* L12 MnNi3 [Pm-3m], +2% uniaxial strain along [110], other dimensions held: LDA D(E) averaged from about 0.2 eV below to about 0.2 eV above E$_F$ 1.046 states/eV per atom, average Fermi velocity 2.591 10⁵ m/s, near-E$_F$ spin polarization -3.88 %, largest on-site spin moment 3.448 Bohr magnetons [experiment: unstrained MnNi3 (Pm-3m): ordered moment = 3.15 μB (for Mn, atomically ordered alloy, approximate value)]
* YIrP$_2$ [I-4m2]: PBEsol D(E) averaged from about 0.2 eV below to about 0.2 eV above E$_F$ 0.450 states/eV per atom, average Fermi velocity 4.535 10⁵ m/s, shear modulus (VRH average) 67.27 GPa, aggregate Young's modulus Y (VRH) 175.0 GPa, elastic stiffness coefficient c$_{11}$ 192.0 GPa, elastic stiffness coefficient c$_{12}$ 103.9 GPa
* Ti$_2$CuGe [P4/mmm], (001) biaxial strain, ε = +0.5%: r2SCAN D(E) averaged from about 0.2 eV below to about 0.2 eV above E$_F$ 0.923 states/eV per atom, average Fermi velocity 2.637 10⁵ m/s, E$_{strained}$ − E$_{unstrained}$ 0.327 meV/atom, average of the two in-plane principal stresses (tension taken as positive) 0.609 GPa
* Cu$_2$HgPbS$_2$Te$_2$ [Fmm2]: PBEsol D(E) averaged from about 0.2 eV below to about 0.2 eV above E$_F$ 0.441 states/eV per atom, shear modulus (VRH average) 14.26 GPa, aggregate Young's modulus Y (VRH) 39.46 GPa, Poisson's ratio (Voigt–Reuss–Hill average) 0.384, polycrystalline longitudinal sound velocity 3.318 km/s, speed of sound (shear waves, polycrystal) 1.439 km/s
* BaMn$_2$Sb$_2$ [I4/mmm], uniaxial ε_[100] = +3%, ε$_⊥$ = 0: PBEsol (remark: not the ground state) D(E) averaged from about 0.2 eV below to about 0.2 eV above E$_F$ 0.876 states/eV per atom, near-E$_F$ spin polarization -41.62 %, largest on-site spin moment 3.526 Bohr magnetons, E$_{strained}$ − E$_{unstrained}$ 5.671 meV/atom, longitudinal stress in uniaxial tension (+) or compression (−) 2.446 GPa [experiment: unstrained BaMn2Sb2 (tetragonal ThCr2Si2-type, I4/mmm): ordered moment = 3.83 μB (single crystal, for Mn, 6 K, single-crystal neutron diffraction)]
* BaN$_2$ (barium pernitride) [I4/mmm], using the SrN$_2$ cell parameters: HSE06 D(E) averaged from about 0.2 eV below to about 0.2 eV above E$_F$ 0.368 states/eV per atom, average Fermi velocity 8.091 10⁵ m/s
* SrZn$_3$O$_4$ [Pm-3m]: WC D(E) averaged from about 0.2 eV below to about 0.2 eV above E$_F$ 0.186 states/eV per atom
* anti-CdI2-type dititanium oxide: r2SCAN+SOC D(E) averaged from about 0.2 eV below to about 0.2 eV above E$_F$ 0.324 states/eV per atom, average Fermi velocity 4.199 10⁵ m/s